DFT results

When RbNaFe2O4 (space group C2) is calculated with PBE, the maximum atomic magnetic moment μ_max is 3.19 μ_B, the μ_0M_s is 0.00 T and the energy of the lowest non-ferromagnetic order relative to the ferromagnetic state is -626.5 meV per magnetic atom.

We ran r2SCAN on Ca3MnN3 (space group P63/m) and found that its maximum atomic magnetic moment μ_max is 1.56 μ_B, its μ_0M_s is 0.00 T and its energy of the lowest non-ferromagnetic order relative to the ferromagnetic state is -14 meV per magnetic atom.

We ran r2SCAN on AgFeF4 (space group R3) and found that its maximum atomic magnetic moment μ_max is 3.96 μ_B, its μ_0M_s is 0.00 T and its energy of the lowest non-ferromagnetic order relative to the ferromagnetic state is -103.8 meV per magnetic atom.

When rhombohedral CuCrS₂ (space group R3m) is calculated with r2SCAN, the maximum atomic magnetic moment μ_max is 2.75 μ_B, the μ_0M_s is 0.00 T and the energy of the lowest non-ferromagnetic order relative to the ferromagnetic state is -4 meV per magnetic atom. Experiment gives it an ordered moment of 2.37 μB (for Cr, by neutron diffraction).

We ran r2SCAN+rVV10 on Sr3Mn2O5(OH)2 (space group C2) and found that its maximum atomic magnetic moment μ_max is 3.07 μ_B, its μ_0M_s is 0.00 T and its energy of the lowest non-ferromagnetic order relative to the ferromagnetic state is -54 meV per magnetic atom.

We ran r2SCAN+U on tetragonal BaNd₂FeO₅ (space group I4/mcm) (remark: 4f moments left out) and found that its maximum atomic magnetic moment μ_max is 3.22 μ_B, its μ_0M_s is 0.00 T and its energy of the lowest non-ferromagnetic order relative to the ferromagnetic state is -9 meV per magnetic atom.

We ran r2SCAN+U on orthorhombic RbNiFeF₆ (space group Pmmm) and found that its maximum atomic magnetic moment μ_max is 4.06 μ_B, its μ_0M_s is 0.00 T and its energy of the lowest non-ferromagnetic order relative to the ferromagnetic state is -98 meV per magnetic atom.

When tetragonal Sr₂MnO₂Cl₂ (space group I4/mmm) is calculated with r2SCAN+U, the maximum atomic magnetic moment μ_max is 4.05 μ_B, the μ_0M_s is 0.00 T and the energy of the lowest non-ferromagnetic order relative to the ferromagnetic state is -51 meV per magnetic atom.

When tetragonal CeFe₂Si₂ (space group I4/mmm) is calculated with r2SCAN, the maximum atomic magnetic moment μ_max is 2.70 μ_B, the μ_0M_s is 0.84 T, the abs(P(EF)) is 49 % and the energy of the lowest non-ferromagnetic order relative to the ferromagnetic state is 17 meV per magnetic atom.

When orthorhombic MnO (space group Cmc2₁) is calculated with r2SCAN+U, the maximum atomic magnetic moment μ_max is 4.00 μ_B, the μ_0M_s is 0.00 T and the energy of the lowest non-ferromagnetic order relative to the ferromagnetic state is -169 meV per magnetic atom. In the lab, MnO (Fm-3m) shows an ordered moment of 5 μB (for Mn, neutron diffraction).

We ran r2SCAN+rVV10 on Eu8Cl15F (space group Pm) and found that its maximum atomic magnetic moment μ_max is 6.87 μ_B, its μ_0M_s is 1.14 T and its energy of the lowest non-ferromagnetic order relative to the ferromagnetic state is 1 meV per magnetic atom.

When orthorhombic PbFe₂O₄ (space group Ama2) is calculated with r2SCAN+U, the maximum atomic magnetic moment μ_max is 3.68 μ_B, the μ_0M_s is 0.00 T and the energy of the lowest non-ferromagnetic order relative to the ferromagnetic state is -297 meV per magnetic atom.

We ran r2SCAN on hexagonal UTa₄N₅ (space group P6₃/mmc) (remark: the magnetic order is undecided) and found that its maximum atomic magnetic moment μ_max is 1.28 μ_B, its μ_0M_s is 0.20 T, its abs(P(EF)) is 46 % and its energy of the lowest non-ferromagnetic order relative to the ferromagnetic state is 0.3 meV per magnetic atom.

We ran r2SCAN+U on tetragonal Sr₂BiFeO₆ (space group I4/m) and found that its maximum atomic magnetic moment μ_max is 3.94 μ_B, its μ_0M_s is 0.00 T and its energy of the lowest non-ferromagnetic order relative to the ferromagnetic state is -93 meV per magnetic atom.

We ran r2SCAN+U+rVV10 on tetragonal Mg₃NiO₄ (space group P4/mmm) and found that its maximum atomic magnetic moment μ_max is 1.66 μ_B, its μ_0M_s is 0.00 T and its energy of the lowest non-ferromagnetic order relative to the ferromagnetic state is -86 meV per magnetic atom.

When orthorhombic FeVOF₆ (space group Ima2) is calculated with r2SCAN+U, the maximum atomic magnetic moment μ_max is 4.06 μ_B, the μ_0M_s is 0.00 T and the energy of the lowest non-ferromagnetic order relative to the ferromagnetic state is -46 meV per magnetic atom.